Task: estimate the revPBE result for TaWMo2P4 [Pmm2] (-0.8% biaxial strain in the (001) plane).
Answer: density of states within about 0.2 eV of the Fermi level 0.376 states/eV per atom

Q: What does MACE-MPA-0 (machine-learned potential) give for PtCoAl<sub>4</sub> [P4/mmm, tetragonal]?
A: The elastic constant C44 is 49.21 GPa, the Poisson's ratio (Hill average) is 0.309, the longitudinal speed of sound in a polycrystal is 5.945 km/s, the transverse speed of sound in a polycrystal is 3.124 km/s and the elastic Debye temperature is 412.2 K.

Q: What does DFT (PBEsol) give for Al<sub>2</sub>CS [R3m, rhombohedral] (+0.5% axial strain in the [1-100] direction)?
A: The energy relative to the unstrained cell is 0.225 meV/atom and the uniaxial stress, positive in tension is 0.946 GPa.

Task: estimate the PET-OMAD-S (machine-learned potential) result for Pt2Mo-type VNi2 [Immm] (+4.5% uniaxial strain along [100]).
Answer: volume 11.1 Å³ per atom
In the lab, unstrained VNi2 (Immm) shows a volume of 11.57 Å³/atom (diffraction).

Q: What does rev-vdW-DF2 give for Ge<sub>3</sub>C<sub>5</sub> [Cm, monoclinic]?
A: The computed band gap is 0.17 eV.

Task: estimate the r2SCAN meta-GGA result for Nb<sub>2</sub>CSi [Pmmn, orthorhombic] (under an applied pressure of 3 GPa).
Answer: lattice constant a 3.125 Å, lattice constant b 4.779 Å, lattice constant c 7.517 Å, density 6.683 g/cm³, mean distance to the nearest neighbour 2.240 Å and mean distance from the Nb site to its 2 nearest neighbours 2.142 Å

Task: estimate the r2SCAN meta-GGA result for NiZnSn<sub>8</sub> [C222, orthorhombic] (+0.75% (100) biaxial strain).
Answer: density of states within about 0.2 eV of the Fermi level 0.456 states/eV per atom

Q: What does HSEsol give for La<sub>3</sub>LuO<sub>6</sub> [Cm, monoclinic]?
A: The computed smallest direct gap is 5.354 eV.

Q: What does DFT (PBE) give for ZrNbN<sub>2</sub> [P-6m2, hexagonal] (+1.5% (0001) biaxial strain)?
A: The lattice constant a is 3.116 Å, the lattice constant c is 5.528 Å, the density is 7.577 g/cm³, the mean distance to the nearest neighbour is 2.252 Å, the shortest distance from Nb to its first shell of neighbours is 2.235 Å and the longest distance from Nb to its first shell of neighbours is 2.235 Å.

Q: What does DFT (PBEsol) give for a sheet of MgCdBr4?
A: The electron affinity is 3.71 eV.

Q: What does DFT (PBE) give for Sr2ZrSnO6 [P4mm]?
A: The mean electron effective mass is 0.32 electron masses.

Task: estimate the DFT (PBEsol) result for Ba<sub>2</sub>BiTaO<sub>6</sub> [R-3, rhombohedral] (-1.5% (10-10) biaxial strain).
Answer: computed smallest direct gap 2.259 eV
As measured, Ba2BiTaO6 (R-3) has a band gap of 3.2 eV (film, 40 nm, optical absorption).

Q: What does rev-vdW-DF2 give for AlB<sub>5</sub>N<sub>4</sub>P<sub>2</sub> [P3m1, trigonal]?
A: The mean electron effective mass is 0.85 electron masses.

Task: estimate the PET-OMAD-S (machine-learned potential) result for Br1 K2 P1 Pb1 [No. 65].
Answer: lowest optical phonon at the zone centre (negative if imaginary) 28.69 cm⁻¹

Task: estimate the DFT (PBEsol) result for AgAl [Cmmm].
Answer: density of states within about 0.2 eV of the Fermi level 0.271 states/eV per atom and mean Fermi velocity 10.55 10⁵ m/s

Task: estimate the PET-OMAD-S (machine-learned potential) result for Ge3Si3N8 [Imm2] (-1% biaxial strain in the (001) plane).
Answer: volume 9.0 Å³ per atom

Task: estimate the PET-OMat-S+D3(BJ) (machine-learned potential) result for In3GaSe4 [P3m1].
Answer: elastic constant C44 7.12 GPa

Q: What does PBE+SOC give for K<sub>2</sub>HgO<sub>2</sub> [I4/mmm, tetragonal] (+0.5% axial strain in the [110] direction)?
A: The volume is 21.2 Å³ per atom.
As measured, unstrained K2HgO2 (I4/mmm) has a volume of 21.42 Å³/atom (diffraction).

Q: What does DFT (PBEsol) give for ordered Ge<sub>0.25</sub>Si<sub>0.75</sub>O<sub>2</sub> [Pmmm, orthorhombic] (-1% axial strain in the [001] direction)?
A: The hole mass (harmonic mean over directions) is 1.226 m_e, the energy relative to the unstrained cell is 1.554 meV/atom and the uniaxial stress, positive in tension is -5.525 GPa.

Task: estimate the PET-MAD-S 1.6 (machine-learned potential) result for Cu<sub>6</sub>SnSb [Pmm2, orthorhombic].
Answer: volume 14.3 Å³ per atom

Q: What does DFT (PBEsol) give for Mg2SnSiO6 [R3]?
A: The elastic Debye temperature is 682.3 K.

Q: What does r²SCAN+rVV10 give for SrPbZr2O6 [I-42m]?
A: The computed smallest direct gap is 3.880 eV.

Q: What does DFT (PBE) give for zinc-blende cadmium(II) telluride [F-43m, cubic] (constrained to the HgTe lattice) (remark: without LO-TO splitting)?
A: The highest zone-center phonon frequency is 128 cm⁻¹.
Experimentally, unstrained CdTe (F-43m) has a highest zone-centre phonon of 141 cm⁻¹ (Raman scattering).

Task: estimate the DFT (PBE) result for MoRe [Cmm2, orthorhombic] (under an applied pressure of 9 GPa).
Answer: density of states within about 0.2 eV of the Fermi level 0.895 states/eV per atom